Computed values

Task: estimate the r2SCAN+rVV10 result for SnAs2Te4 (space group R-3m).
Answer: volume per atom 29.1 Å³/atom

Q: What does r2SCAN+rVV10 give for K3YPu2S6 (space group C2/m)?
A: The volume per atom is 26.4 Å³/atom.

Task: estimate the r²SCAN result for pyrochlore Pu₂Zr₂O₇.
Answer: volume per atom 13.8 Å³/atom

Task: estimate the r2SCAN+rVV10 result for C₆H₄N₂S₃ (space group Cc).
Answer: volume per atom 12.6 Å³/atom
In the lab, it shows a volume of 12.97 Å³/atom (100 K, diffraction).

Task: estimate the r2SCAN+rVV10 result for Mn₃Cr₂Te₈ (space group P-3m1).
Answer: volume per atom 26.1 Å³/atom

Q: What does r2SCAN+U+rVV10 give for Na6TiI8 (space group R-3m)?
A: The volume per atom is 34.0 Å³/atom.

Task: estimate the r2SCAN+rVV10 result for KGaSe₂ (space group C2/c).
Answer: volume per atom 28.0 Å³/atom

Task: estimate the r2SCAN+rVV10 result for KLiPuBr5 (space group C2/c).
Answer: volume per atom 33.8 Å³/atom